Calculated properties

Compound & Space group & System & expt. & Theory & Remark & Result \\
\hline
chalcopyrite BeSnAs2 & I-42d & - & - & GGA-PBEsol & without LO-TO splitting & highest Γ-point phonon frequency 534 cm⁻¹ \\
ordered Rb0.5Cs0.5ZnAs0.5P0.5 & C2/m & - & - & PET-MAD-S 1.6 (machine-learned potential) & - & modulus of rigidity (Hill average) 25.65 GPa; VRH-averaged elastic modulus E 62.20 GPa; highest Gamma-point phonon wavenumber of the calculated cell 315.1 cm⁻¹; mixing enthalpy with respect to P-3m1 RbCsZn2P2 and P-3m1 RbCsZn2As2 2.824 meV per atom; ν (Hill average) 0.212; polycrystalline longitudinal sound velocity 3.967 km/s \\
In2Ga2P3Bi & R3m & - & - & LDA & - & mean density of states in a window of roughly ±0.2 eV centred on EF 0.078 states/eV per atom \\
ScAuS2 & R-3m & - & - & AM05 & - & atomic volume 22.3 Å³/atom \\
Zn2As2O7 & C2/c & - & - & r²SCAN & - & unit-cell parameter a 7.063 Å; b lattice parameter 8.388 Å; unit cell dimension c 9.681 Å; density 4.793 g/cm3; mean nearest-neighbor separation 1.725 Å; conventional-cell β 108.4 degrees \\
CsCuTe & P63/mmc & - & - & r²SCAN & - & direction-averaged hole mass mh (harmonic mean) 0.226 m0 \\
YbCd2Sb2 & P-3m1 & - & - & r²SCAN & doubtful & E_form -0.56 eV atom⁻¹ \\
BaInGa3 & I-4m2 & +1% biaxial strain parallel to (001) & - & GGA-PBEsol & - & atomic volume 23.7 Å³/atom \\
LuC8 & P6/mmm & - & - & HSE06 & doubtful: it includes the strain energy of another functional's geometry & E_form 0.03 eV atom⁻¹ \\
CaYPd4In2 & P-6m2 & - & - & SCAN & - & mean density of states in a window of roughly ±0.2 eV centred on EF 0.494 states/eV per atom \\
CoCu5 & C2/m & - & - & SevenNet-l3i5 (machine-learned potential) & - & atomic volume 11.7 Å³/atom \\
RbNa2AuO2 & Pnnm & - & a = 5.59, b = 9.928, c = 4.086 Å (diffraction, on the paper's own axes) & HSE06 & - & unit-cell parameter a 5.627 Å; b lattice parameter 10.12 Å; unit cell dimension c 4.038 Å; density 5.204 g/cm3; mean nearest-neighbor separation 2.255 Å \\
ordered CdS0.2Te0.8 & R3m & +0.8% uniaxial deformation along [1-100] & - & CHGNet 0.3.0 (machine-learned potential) & without LO-TO splitting & highest Γ-point phonon frequency 190 cm⁻¹ \\
Li5Pd & P-62m & constrained to the Mg5Pd lattice & - & HSE06 & without LO-TO splitting & highest Γ-point phonon frequency 369 cm⁻¹ \\
Cu3Au-type MnZn3 & - & - & - & OFR2 & not the ground state & net spin moment 0.70 μ_B/atom \\
Li2SnSTe2 & P3m1 & - & - & r²SCAN & - & lowest optical phonon frequency at Γ (imaginary shown as negative) 29.89 cm⁻¹ \\
Ta3WAs4 & C2 & - & - & r2SCAN+SOC & - & atomic volume 17.0 Å³/atom \\
CsYIn2I5Br & P1 & - & - & GGA-PBEsol & - & polycrystalline longitudinal sound velocity 1.720 km/s; transverse acoustic velocity vT in polycrystalline form 0.624 km/s; Debye temperature (elastic) 59.07 K \\
KRhS2 & P-3m1 & - & - & r2SCANh & - & calculated minimum direct band gap 2.264 eV \\
WTiSiGe3 & Amm2 & - & - & EV93 & - & mean density of states in a window of roughly ±0.2 eV centred on EF 0.382 states/eV per atom \\
Ga2Sb & P6_3/mmc & +2.4% uniaxial deformation along [0001] & - & r²SCAN & - & lowest optical phonon frequency at Γ (imaginary shown as negative) -74.84 cm⁻¹ \\
BaNiO3 & Pm-3m & - & - & PBEsol+U & doubtful & net spin moment 0.00 μ_B/atom \\
ordered Sn0.3Si0.7 & I-4m2 & -1% biaxial strain parallel to (001) & - & LDA & - & atomic volume 23.1 Å³/atom \\
MgTe & F-43m & -0.8% biaxial strain parallel to (001) & - & GGA-PBEsol & - & E_strain 0.462 meV per atom; average in-plane stress (σxx + σyy)/2 (tensile > 0) -0.275 GPa \\